[PBEsol] In4AsPSb2 [#6]: highest Γ-point phonon frequency of the simulation cell = 294.7 cm^-1
[WC] rhombohedral elemental antimony(10-11) [#166], 10.8 Å film (remark: doubtful): average DOS within approximately ±0.2 eV of the Fermi level = 0.155 states/eV per atom
[PET-OMat-S (machine-learned potential)] SnInMg2 [#65]: G_Hill = 11.46 GPa, Young's modulus E in the Hill approximation = 31.59 GPa, highest Γ-point phonon frequency of the simulation cell = 204.3 cm^-1, In3Sn–Mg3Sn mixing energy (Cmmm endmembers as reference) = -67.88 meV/atom
[r²SCAN] Al3AsSb2 [P3m1], neutral Al-on-Sb antisite (site 1 of 4), 48-atom cell: calculated electronic gap between occupied and empty levels = 0.000 eV
[PBE+D3] Sn3GeSi2N8 [#44], neutral Vac_N center (next to 1 Ge, 1 Si and 2 Sn), 28-atom cell, from the pure elements (remark: doubtful: it includes the strain energy of another functional's geometry): defect formation energy = 1.71 eV
[PBEsol] TaTiC2 [#166], P_C center, 1 in 14: a = 3.128 Å, c = 15.27 Å, average distance from the dopant site to its 6 nearest neighbors = 2.358 Å, relative variation of the volume per atom = 3.281 %
[PBEsol] RuScB [#157], neutral Vac_Sc center, 27-atom cell: average outward breathing displacement of the defect's nearest neighbours = -0.087 Å, maximum host-atom displacement = 0.230 Å
[PET-MAD-S 1.6 (machine-learned potential)] ZnCu5S4Te2 [#156], Sb_Te center (5-fold site), 1 in 6: substitutional energy = 0.40 eV
[MACE-MPA-0 (machine-learned potential)] MoTiS4 [#187], neutral Vac_Mo center, 24-atom cell, from the pure elements (remark: doubtful: it includes the strain energy of another functional's geometry): defect formation energy = 5.14 eV
[r²SCAN] PdNiGeSi [P21/m], neutral Ni vacancy, 32-atom cell, from the pure elements (remark: doubtful: it includes the strain energy of another functional's geometry): defect formation energy = 1.37 eV
[r²SCAN] Sc2CO(10-10) [#166], 4.6 Å film: average DOS within approximately ±0.2 eV of the Fermi level = 0.334 states/eV per atom
[PBEsol] orthorhombic ruthenium diboride(1 0 0), 5.7 Å film: work function = 5.14 eV
[LDA] ZrTiO4 (zirconium titanate) [#119], (1 0 0) surface plane, 5.8 Å film: calculated electronic band gap = 2.55 eV; vs experiment: bulk ZrTiO4 (alloy, Pbcn): band gap = 3.65 eV (diffuse reflectance at room temperature)
[PBE] AlBN2(11-20) [#160], 4.3 Å film: VBM depth below vacuum = 4.76 eV
[PBEsol] AlInCu2O4 [#12]: volume = 11.7 A^3/atom
[PBEsol] PtTe2 [P-3m1], (10-10) surface, 3.5 Å film: average distance from each atom to its closest neighbor = 2.615 Å, height difference between the highest and lowest nuclei in the film = 1.704 Å, minimum atomic pair distance r_min = 2.615 Å
[LDA] InAlSc4N6 [#12], neutral F_i center, 48-atom cell: total spin magnetic moment of the cell = 1 μB, highest spin moment of any atom = 0.595 μB
[HSE06@PBE] AlGaN2(11-20) [#160], 6.3 Å film: calculated lowest direct band-gap energy E_dir = 3.417 eV
[HSE06@PBE] InN, (11-20) film, about 7 Å thick, with Ga for the outermost In: electron affinity χ = 4.65 eV
[LDA] AuAg [R-3m], Zn substituting for Au, 6.25% Zn: average DOS within approximately ±0.4 eV of the Fermi level = 0.286 states/eV per atom
[HSE06@PBE] Pt4O4SeS3 [P3m1], sheet, 1 layer: calculated electronic band gap = 2.34 eV
[SCAN] Zr2N2ClBr [R3m] (remark: doubtful: it includes the strain energy of another functional's geometry): formation energy per atom = -2.08 eV/atom
[MACE-MPA-0+D3(BJ) (machine-learned potential)] ZnGeN2 [R3m], Al substituting for Zn, 1 in 7: substitutional energy = -2.68 eV
[HSE06] Si3GeSn2(11-20) [#156], 4.2 Å film, hydrogen-capped: calculated electronic band gap = 2.69 eV
[PBE] rock-salt lead(II) selenide [#225], neutral Vac_Se center, 32-atom cell, Pb-rich (remark: doubtful): defect formation energy = 1.05 eV
[r²SCAN] low quartz (silicon dioxide), (0001) surface plane, 9.1 Å film: VBM depth below vacuum = 8.70 eV; vs experiment: SiO2 (amorphous): ionisation energy = 9.4 eV
[PBE] TaNbCN [R3m], neutral Ta-on-Nb antisite, 28-atom cell, from the pure elements: defect formation energy = 0.11 eV
[PBEsol] AlGa4P2N3 [#8]: Ga4AlP5–Ga4AlN5 mixing energy (Imm2 endmembers as reference) = 203.7 meV/atom
[PET-OMat-S (machine-learned potential)] NiCuFe2(1 1 0) [#123], 7.1 Å film: specific surface energy = 2.17 J/m^2
[PET-MAD-S 1.6 (machine-learned potential)] GaAl5As6 [#157]: volume = 22.9 A^3/atom
[PBE] GaAlInN3 [#8]: average distance between Ga and its 4 nearest neighbours = 1.999 Å, average distance between Al and its 4 nearest neighbours = 1.929 Å
[PBE] ferroelectric lithium metatantalate(11-20) [#161], 5.2 Å film: average distance from each atom to its closest neighbor = 1.874 Å, height difference between the highest and lowest nuclei in the film = 4.896 Å, minimum atomic pair distance r_min = 1.818 Å